First-principles data

We ran BLYP on the niobium tungsten oxide Nb$_7$W$_6$O$_{30}$ (space group #143) and found that its computed band gap is 0.00 eV.

We ran HSE06 on La2Co2O5 (space group Pbam) and found that its computed band gap is 0.00 eV.

When Fe6InGaB (space group P-6) (spins ferromagnetic) is calculated with HSE06, the computed band gap is 0.00 eV.

We ran HSE06 on TiNb3W3Al (space group R3) (+1.5% uniaxial strain along [11-20]) and found that its computed band gap is 0.00 eV.

We ran HSE06 on the magnesium silver indium telluride MgAgInTe$_3$ (space group #8) (on the lattice of MgAgGaTe3) and found that its computed band gap is 1.37 eV.

When Fe2Si (space group P-3m1) (-0.8% uniaxial strain along [0001]) is calculated with HSE06, the computed band gap is 0.00 eV.

We ran HSE06 on PbHgS2 (space group C2/m) (remark: doubtful) and found that its computed band gap is 0.34 eV.

When SrCaHf2O6 (space group P4/mmm) (on the lattice of SrPbHf2O6) is calculated with PBEsol, the computed band gap is 3.61 eV.

When CH$_4$N$_2$Se (space group #113) (+1% biaxial strain in the (001) plane) is calculated with HSE06+D3, the computed band gap is 4.52 eV.

We ran HSE12 on CsRb3Gd4O8 (space group R-3m) and found that its computed band gap is 4.70 eV.

We ran HSE06 on the vanadium nitride V$_4$N (space group #221) (+0.5% biaxial strain in the (110) plane) and found that its computed band gap is 0.00 eV.

We ran HSE06 on NiAs-type titanium(II) telluride (at 4.5 GPa) and found that its computed band gap is 0.00 eV.

When Ti$_2$Ni$_4$ZnAl intermetallic (space group #164) is calculated with HISS, the computed band gap is 0.00 eV.

We ran HSE06 on L12 InNi$_3$ (+3.6% shear strain between [110] and [001]) and found that its computed band gap is 0.00 eV. Experiment gives unstrained InNi3 (P63/mmc) a band gap of 0 eV (a metal, no gap).

When the magnesium cadmium chloride MgCd$_2$Cl$_6$ (space group #12) is calculated with evGW0@r2SCAN, the computed band gap is 6.47 eV.

When delta-tungsten mononitride (+2.25% shear strain between [0001] and [1-100]) is calculated with HSE06, the computed band gap is 0.00 eV.